Simulation summary

We ran r²SCAN+rVV10 on CrTa2B6 (#191) and found that its volume is 8.7 Å³/atom.
We ran DFT (r2SCAN) on O1-TiLiS2 and found that its volume is 16.1 Å³/atom. In the lab, it shows a volume of 16.03 Å³/atom (diffraction).